Formula	Symmetry	System	measured	Method	Remark	Result
trigonal GaAl5P3As3	#156	Zn incorporated on the Al sublattice (Zn_Al) (site 3 of 5), 1 in every 20 substituted	-	WC	doubtful: it includes the strain energy of another functional's geometry	substitutional energy 1.23 eV
orthorhombic SnSi2CGe2	#44	neutral vacancy on the Si sublattice (V_Si) (next to 4 Ge), 30-atom cell, chemical potentials of the pure elements	-	LDA	-	formation enthalpy 0.05 eV
(100)-oriented D022 titanium trialuminide surface	#139	7.6 Å thick film	-	r2SCAN	doubtful: it includes the strain energy of another functional's geometry	surface formation energy 1.98 J/m2
beta-bismuth monoiodide	-	Se incorporated on the I sublattice (Se_I) (site 2 of 2), 1 in every 12 substituted	-	r2SCAN+D3(BJ)	-	a 14.62 Å; b-axis lattice constant 4.353 Å; c-axis length 10.68 Å; average distance from the dopant site to its 2 nearest neighbors 2.736 Å; volumetric strain based on volume per atom -2.447 %
monoclinic Si3Ge3N8	#6	-	-	PET-OMAD-S (machine-learned potential)	-	ΔHf -0.71 eV/atom
(110)-oriented bcc lithium surface	-	9.7 Å thick film	Li (Im-3m): work function = 2.93 eV	BLYP	-	work function φ 2.81 eV
trigonal Si4Ge3Sn	#156	Al incorporated on the Si sublattice (Al_Si) (next to 4 Si), doped with 25% aluminum	-	LDA	-	average DOS within approximately ±0.4 eV of the Fermi level 0.234 states/eV per atom
(0001)-oriented 4H-silver surface	#194	16.9 Å thick film	Ag (Fm-3m): mean surface energy = 1.14 J/m²	LDA	doubtful: it includes the strain energy of another functional's geometry	surface formation energy 1.14 J/m2